Computed values

Experiment gives Al2F2O4Si (Pnma) a volume of 9.60 Å³/atom (diffraction). According to DFT (r2SCAN), fluor-topaz (Al2F2O4Si) has a volume of 9.5 Å³ per atom.
According to DFT (r2SCAN), Na4P2S6 in C2/m has a volume of 22.7 Å³ per atom.